Calculated properties

| Compound | Symmetry | Case | Functional | Remark | Result | lab value |
|---|---|---|---|---|---|---|
| Li3Sn | Fm-3m | at 3 GPa | HSEsol | - | calculated VBM–CBM gap 0.00 eV | - |
| TaW4Mo | Cmm2 | - | DFT-r2SCAN | - | λ<sub>e</sub>-ph 0.231; electron mean free path (EMFP) at 300 K 18.92 nm | - |
| Ca2ZnGa | Fm-3m | - | WC | - | mean density of states in a window of roughly ±0.2 eV centred on E<sub>F</sub> 0.546 states/eV per atom; average band velocity magnitude at E<sub>F</sub> 6.908 10⁵ m/s | - |
| Au<sub>3</sub>Rb<sub>2</sub>CsBr<sub>6</sub> | No. 12 | - | DFT-r2SCAN | without LO-TO splitting | ω<sub>max</sub>(Γ) 246 cm-1 | - |
| ZnNiLaSi | No. 160 | - | PET-OMat-S (machine-learned potential) | - | C<sub>44</sub> 28.17 GPa; polycrystalline Poisson's ratio ν (Hill average) 0.323; polycrystalline longitudinal elastic wave velocity v<sub>l</sub> 4.440 km s⁻¹; S-wave velocity of the polycrystalline material 2.272 km s⁻¹; elastic Debye temperature θ<sub>D</sub> 283.0 K | - |
| Li2GeMoN4 | I-4 | - | DFT-r2SCAN | doubtful | harmonic mean of the directional hole effective masses 1.323 m₀ | - |
| Cd<sub>7</sub>MgS<sub>8</sub> | No. 156 | - | PET-OMat-S (machine-learned potential) | - | polycrystalline shear modulus in the Voigt-Reuss-Hill approximation 17.63 GPa; VRH Young's modulus 47.63 GPa; C<sub>11</sub> 77.99 GPa; C<sub>12</sub> 44.24 GPa; C<sub>13</sub> 37.31 GPa; C<sub>33</sub> 85.43 GPa | - |
| AuTa<sub>4</sub> | No. 69 | - | DFT-HSE06 | - | volume 17.9 A^3/atom | - |
| Heusler AlRu<sub>2</sub>Nb | - | (001)-plane biaxial strain: +0.5% | PET-OMat-S (machine-learned potential) | - | volume 15.0 A^3/atom | unstrained AlRu2Nb (Fm-3m): volume = 14.43 Å³/atom (diffraction) |
| ScCo2Pb | Fm-3m | - | DFT-PBEsol | - | C<sub>12</sub> 108.4 GPa; C<sub>44</sub> 82.48 GPa; maximum site-projected spin moment 0.664 Bohr magnetons; polycrystalline Poisson's ratio ν (Hill average) 0.293; polycrystalline longitudinal elastic wave velocity v<sub>l</sub> 4.782 km s⁻¹; S-wave velocity of the polycrystalline material 2.586 km s⁻¹ | - |
| SnPtS3Se | Cm | +1% uniaxial strain along [001] | r²SCAN+D3(BJ) | without LO-TO splitting | ω<sub>max</sub>(Γ) 332 cm-1 | - |
| ScSiSe3 | R-3 | - | HSE06+D3(BJ) | - | volume 22.9 A^3/atom | - |